revPBE run on cubic germanium telluride (Fm-3m) finished: volume = 28 Å³ per atom [experiment: volume 27.16 Å³/atom (diffraction)]
PET-OMat-S (machine-learned potential) run on Pd3Ni3GeSi2 (Pm), -3% uniaxial strain along [100] finished: volume = 13 Å³ per atom